Calculated properties

| compound | symmetry | case | experiment | functional | remark | result |
|---|---|---|---|---|---|---|
| LiCr2O4 (lithium chromium oxide) | C2/m, no. 12 | - | - | PBE+U | the magnetic order is undecided | largest local moment 2.21 Bohr magnetons; saturation magnetisation μ_0M_s 0.80 T; absolute value of the spin polarization at EF 100 %; energy change from FM to the most stable non-FM ordering 3 meV per magnetic atom |
| VO (vanadium oxide) | P6_3/mmc, no. 194 | - | VO (Fm-3m): density 5.758 g/cm³ | r²SCAN+U+rVV10 | - | mass per unit volume 5.63 g cm⁻³ |
| TiRuOsGe (titanium ruthenium osmium germanide) | P4/nmm, no. 129 | - | - | r2SCAN meta-GGA | - | heat of formation -0.60 eV per atom |
| Sc2Hf3Pt3C (scandium hafnium platinum carbide) | P6_3/mcm, no. 193 | - | - | r2SCAN meta-GGA | - | heat of formation -1.06 eV per atom |
| Rb2AgCuF6 | P4/mbm | - | - | r²SCAN+rVV10 | - | net spin moment 0.00 Bohr magnetons per atom |
| C6Cs2LuN6Re | Fm-3m, no. 225 | NM calculation | - | r2SCAN meta-GGA | - | atomic volume 20.5 Å^3/atom |
| Y(OH)3·H2O | Pmn21 | - | - | r²SCAN+rVV10 | - | heat of formation -1.81 eV per atom |
| Sr4Mn3O9 | Cm | - | - | r²SCAN+U | - | heat of formation -2.63 eV per atom |
| rhombohedral C6Ca | - | - | - | r2SCAN meta-GGA | - | net spin moment 0.00 Bohr magnetons per atom |
| LiCuGe (lithium copper germanide) | Cmcm, no. 63 | - | - | r2SCAN meta-GGA | - | ΔE vs. competing phases 20 meV/atom; total density of states (TDOS) at EF 0.24 per eV per atom |
| C2HoLiN4 | C2/m, no. 12 | - | - | r²SCAN+rVV10 | - | mass per unit volume 3.89 g cm⁻³; ΔE vs. competing phases 32 meV/atom |
| C3O3N3Cl3 | C2/c | - | - | HSE06+D3 | - | net spin moment 0.00 Bohr magnetons per atom |
| Ra2HfO4 | I4/mmm | - | - | r2SCAN meta-GGA | - | heat of formation -3.30 eV per atom |
| inverse perovskite BaF3Li | - | - | band gap 9.8 eV | PBE0 | - | calculated energy band gap 9.50 eV |
| CoMnS2 (cobalt manganese sulfide) | I-42d, no. 122 | - | - | HSE06 hybrid DFT | - | calculated direct band gap 2.72 eV |
| KCuCo3O8 (potassium copper cobalt oxide) | C2/m, no. 12 | - | - | r²SCAN+U | the magnetic order is undecided | largest local moment 0.98 Bohr magnetons; saturation magnetisation μ_0M_s 0.07 T |
| NaEuMo2O8 (sodium europium molybdenum oxide) | P-3m1, no. 164 | - | - | the free ion's multiplets | - | effective paramagnetic moment μ_eff of the isolated f-electron ion at 300 K 3.1 Bohr magnetons |
| Cs3CuO3 (cesium copper oxide) | P6_3/m, no. 176 | - | - | r²SCAN+rVV10 | - | energy change from FM to the most stable non-FM ordering -1 meV per magnetic atom |
| Fe2GeSiY | I4mm, no. 107 | - | - | r2SCAN meta-GGA | - | B0 120 GPa |
| intermetallic Ca2PdSn | Fm-3m, no. 225 | - | - | DFT (PBE) | - | heat of formation -0.60 eV per atom |
| colquiriite-type CaCrF6Li | - | element: Li | - | r2SCAN meta-GGA | - | calculated Eg of the Li-free host 0.69 eV |
| MoF3 (molybdenum fluoride) | P6_3/mcm, no. 193 | - | MoF3 (Pm-3m): volume 14.81 Å³/atom (diffraction) | r²SCAN+U | - | atomic volume 15.6 Å^3/atom |
| SrCuFeF7 (strontium copper iron fluoride) | C2/c, no. 15 | - | - | r2SCAN meta-GGA | - | current spin polarization along the optimal direction 0.0 %; max. AM spin splitting 0.00 eV; average AM spin splitting 0.000 eV |
| intermetallic Y2ScIr | P2_1/c, no. 14 | - | - | r2SCAN meta-GGA | - | net spin moment 0.08 Bohr magnetons per atom |
| B3Gd2Si2 | Immm, no. 71 | - | - | DFT (PBE) | - | B0 109 GPa |
| BaTa2Se4 | Pmm2 | no spin | - | r2SCAN meta-GGA | - | shear elastic modulus 34 GPa; elastic modulus 87 GPa |
| AlCd2N4P | P-42m, no. 111 | - | - | r²SCANh | - | atomic volume 11.9 Å^3/atom |
| intermetallic La2AgAl3 | P6/mmm, no. 191 | - | - | r2SCAN meta-GGA | - | largest local moment 0.09 Bohr magnetons; saturation magnetisation μ_0M_s 0.03 T; absolute value of the spin polarization at EF 7 %; energy change from FM to the most stable non-FM ordering 5 meV per magnetic atom |
| GaGeTe | P-3m1, no. 164 | - | - | r²SCAN+rVV10 | - | heat of formation -0.28 eV per atom |
| FMoO2 | P4/mmm, no. 123 | - | - | r²SCAN+rVV10 | - | calculated energy band gap 0.00 eV |
| intermetallic NbGaAl2 | I4/mmm, no. 139 | - | - | r2SCAN meta-GGA | - | net spin moment 0.00 Bohr magnetons per atom |
| Na4LiAu3O4 (sodium lithium gold oxide) | Cm, no. 8 | - | - | r²SCANh | - | heat of formation -1.11 eV per atom |